Formula & Space group & Case & Theory & Result & measured \\
\hline
Li₃O₄Ru & P2/c, monoclinic & - & r2SCAN meta-GGA & largest atomic magnetic moment 1.44 μ_B; magnetisation μ0M 0.00 T; energy advantage of parallel spin alignment over the best alternative arrangement -28 meV per magnetic atom & - \\
BaNa₂S₄Si & I-42m, tetragonal & - & DD-r²SCANH with spin-orbit coupling & DD-r²SCANH direct–fundamental gap difference Eg,dir − Eg 0.00 eV & - \\
cubic CsPbF3 & Pm-3m & - & r²SCAN+rVV10 with the gap of HSE06, with independent particles & imaginary refractive index k of the film at 248 nm 0.27; film refractive index at 248 nm 2.01 & - \\
O₈Ti₃Zn₂ & P6₃mc, hexagonal & - & r²SCAN+U & magnetization M 0.0 μB/atom & - \\
Sc3Ga5O12 & Ia-3d & - & r²SCANh & calculated energy gap 5.2 eV & - \\
ZnSe2 & P-421m & - & r²SCAN+rVV10 & volume per atom 24 Å3/atom & - \\
Ag2HgSiSeS3 & Cm & (110) surface & r2SCAN meta-GGA & surface energy σ 0.3 J m-2 & - \\
Hf2TaMn3 & P63/mmc & - & r2SCAN meta-GGA & mass density 11.67 g/cc; E_hull (compound itself excluded from the hull) 12 meV per atom; cohesive energy of the solid 5.19 eV/atom; DOS at the Fermi level 0.75 per eV per atom & - \\
HfN₅Sc₄ & I4/mmm, tetragonal & - & Eliashberg theory (on r²SCAN's linear response, with PBEsol's spin-orbit correction) & r2SCAN electronic specific heat coefficient γ, including any spin-orbit correction 4.03 mJ/(mol K²); anisotropic Eliashberg Tc with the r2SCAN functional (incl. SOC correction, if any) 1.2 K; total EPC strength 0.27; isotropic Migdal–Eliashberg critical temperature 0.0 K; λ⟨ω²⟩ (r2SCAN, with any SOC correction) 723 meV²; Allen-Dynes logarithmic average frequency ωln (r2SCAN, any SOC correction included) 43.8 meV & - \\
AlSbTeZn & Pmn2₁, orthorhombic & temperature: 600, bands: hse06, carriers: holes, doping: 19 & AMSET without the carriers' screening of phonons (r²SCAN's bands fitted to HSE06's, with spin-orbit coupling) & AMSET-predicted Seebeck coefficient α at nh = 10¹⁹ cm⁻³ and T = 600 K 352 μV/K; AMSET power factor S²σ at optimal hole doping at 600 K 16.4 μW/(cm K²); maximum p-type power factor along the best axis at 600 K from AMSET 19.5 μW/(cm K²); best-to-worst-axis S²σ ratio at 600 K from AMSET, at the hole concentration that maximises the best-axis S²σ 1.5; ZT_max (p-type, T = 600 K, κph assumed) 0.65 & - \\
Ti₃Zn & Pm-3m, cubic & - & r2SCAN meta-GGA & mass density 5.38 g/cc; E_hull (compound itself excluded from the hull) 22 meV per atom; cohesive energy of the solid 3.99 eV/atom; DOS at the Fermi level 0.91 per eV per atom & - \\
As₄Rb₂SiZn₃ & C222, orthorhombic & - & Boltzmann equation in r²SCAN+rVV10 & wave-like tunneling fraction of the lattice thermal conductivity at room temperature from the Boltzmann transport equation with r2SCAN 10.72 %; κL,max/κL,min at room temperature (r2SCAN, BTE) 2.36; κ_lat along the lowest-conductivity axis (T = 300 K, BTE, r²SCAN) 0.88 W m-1 K-1; average phonon broadening relative to mode frequency at room temperature from the BTE with the r2SCAN functional 2.82 %; Tr(κL)/3 at room temperature from DFT (r2SCAN) and the Boltzmann transport equation 1.68 W m-1 K-1 & - \\
Al₄MnSe₈Zn & P-4, tetragonal & - & r²SCAN+rVV10 & calculated energy gap 2.6 eV & - \\
BrCa₆I₂N₃ & P-3m1, trigonal & - & r2SCAN meta-GGA & formation energy from the elements -1.5 eV/atom & - \\
CoAl2O4 & Fd-3m & - & HSE06 hybrid DFT & calculated energy gap 5.1 eV & CoAl2O4 (Fd-3m): band gap = 3.9 eV (powder, nanostructure, diffuse reflectance) \\
Fe₇Pt & Im-3m, cubic & - & r²SCAN+DMFT at 600 K with a fixed double counting & thermoelectric power factor S²σ of the paramagnetic phase at 600 K from DMFT 0.0 μW/(cm K²) & - \\
ilmenite-type magnesium metastannate & - & (0001)-oriented surface & r²SCAN+rVV10 & surface energy σ 1.2 J m-2 & - \\
AsCuGeS & R3m, rhombohedral & - & r2SCAN meta-GGA & phonon mean-free-path at a normalised accumulated thermal conductivity of 0.5 at room temperature (Peierls–Boltzmann equation, r²SCAN) 180.1 nm; relative weight of four-phonon processes in the scattering of heat-conducting phonons at room temperature (r2SCAN Boltzmann transport) 14.0 % & - \\
GaO₆Y₃ & Cmc2₁, orthorhombic & - & AMSET without the carriers' screening of phonons (r²SCAN's bands fitted to HSE06's, with spin-orbit coupling) & fraction of electron scattering due to polar phonons in the pure crystal at 900 K 99 %; n-type power factor anisotropy at 900 K (AMSET, best-axis peak over worst-axis value at the same doping) 1.3; (S²σ)_max along the best-performing axis (n-type, T = 900 K, AMSET) 2.1 μW/(cm K²); AMSET n-type conductivity at 900 K for n = 10¹⁹ cm⁻³ 10 S/cm; electron drift mobility μ computed using AMSET at a carrier density of 10¹⁹ cm⁻³ and 900 K 6 cm2/V·s & - \\
Ca₄Se₃Te & R3m, rhombohedral & (11-23)-oriented surface & r²SCAN+rVV10 & surface energy σ 0.6 J m-2 & - \\
CuDyOSe & P4/nmm, tetragonal & - & r²SCAN+rVV10 & volume per atom 16 Å3/atom & - \\
TlDy3Te2 & C2/m & temperature: 300 & Boltzmann equation in r²SCAN & average phonon broadening relative to mode frequency at room temperature from the BTE with the r2SCAN functional 0.63 %; wave-like tunneling fraction of the lattice thermal conductivity at room temperature from the Boltzmann transport equation with r2SCAN 3.12 % & - \\
Al2BiP & I-42d & - & Boltzmann equation in r²SCAN+rVV10 & wave-like tunneling fraction of the lattice thermal conductivity at room temperature from the Boltzmann transport equation with r2SCAN 0.43 %; κL,max/κL,min at room temperature (r2SCAN, BTE) 1.18; κ_lat along the lowest-conductivity axis (T = 300 K, BTE, r²SCAN) 20.39 W m-1 K-1; mean relative phonon linewidth at room temperature (dispersion-corrected r2SCAN) 0.6 %; Tr(κL)/3 at room temperature from DFT (r2SCAN) and the Boltzmann transport equation 22.87 W m-1 K-1 & - \\
NaLa2OsO6 & P21/c & - & r2SCAN meta-GGA & volume per atom 13 Å3/atom & volume = 13.38 Å³/atom (294 K, diffraction) \\